formula, symmetry, case, theory, result, measured
intermetallic TiWAl₄, Amm2, -, DFT-PBEsol, cell parameter a 4.023 angstrom; unit-cell parameter b 3.819 angstrom; cell length c 11.86 angstrom; density 6.192 g cm⁻³; nearest-neighbor distance averaged over all atoms 2.671 angstrom; minimum distance from Ti to its nearest neighbors 2.699 angstrom, -
CoPSe₃, R3̄, -, rev-vdW-DF2, cell parameter a 6.241 angstrom; cell length c 17.64 angstrom; density 5.473 g cm⁻³; nearest-neighbor distance averaged over all atoms 2.359 angstrom, -
RbPbF3, Pm-3m, at 2 GPa, DFT (LDA), cell parameter a 4.635 angstrom; density 5.831 g cm⁻³; nearest-neighbor distance averaged over all atoms 2.509 angstrom; average nearest-neighbor distance at the 2-coordinate F site 2.317 angstrom, -
BaCu₂SnSe₄ (barium copper tin selenide), Ama2, -3% (001) biaxial strain, DFT-PBE, cell parameter a 10.89 angstrom; unit-cell parameter b 11.11 angstrom; cell length c 6.988 angstrom; density 5.492 g cm⁻³; nearest-neighbor distance averaged over all atoms 2.579 angstrom; minimum distance from Sn to its nearest neighbors 2.588 angstrom, "BaCu2SnSe4 (Ama2): a = 11.101 Å (single crystal, 296 K, single-crystal X-ray diffraction, on the paper's own axes); unstrained BaCu2SnSe4 (orthorhombic, Ama2): density 5.501 g/cm³ (calculated from X-ray cell)"
HCoSe2, Cmcm, at 2.5 GPa, DFT (r2SCAN), cell parameter a 3.530 angstrom; unit-cell parameter b 15.34 angstrom; cell length c 4.721 angstrom; density 5.661 g cm⁻³; nearest-neighbor distance averaged over all atoms 2.042 angstrom; minimum distance from H to its nearest neighbors 1.734 angstrom, -
Cr₃Mn₃Zn₂C₂ (chromium manganese zinc carbide), P4̄m2, -, DFT-PBE, cell parameter a 3.879 angstrom; cell length c 7.722 angstrom; density 6.798 g cm⁻³; nearest-neighbor distance averaged over all atoms 2.094 angstrom; minimum distance from Mn to its nearest neighbors 1.929 angstrom; maximum first-shell bond length around manganese 1.939 angstrom, -
In₃GaTe₄ (indium gallium telluride), I422, -, DFT (r2SCAN), cell parameter a 8.468 angstrom; cell length c 7.186 angstrom; density 5.958 g cm⁻³; nearest-neighbor distance averaged over all atoms 3.019 angstrom; minimum distance from Te to its nearest neighbors 2.830 angstrom; maximum first-shell bond length around tellurium 2.830 angstrom, -
Li₂CuCl₃ (lithium copper chloride), P3̄m1, 3 GPa, DFT-PBEsol, cell parameter a 3.516 angstrom; cell length c 8.461 angstrom; density 3.369 g cm⁻³; nearest-neighbor distance averaged over all atoms 2.468 angstrom; minimum distance from Cu to its nearest neighbors 2.465 angstrom; maximum first-shell bond length around copper 2.465 angstrom, -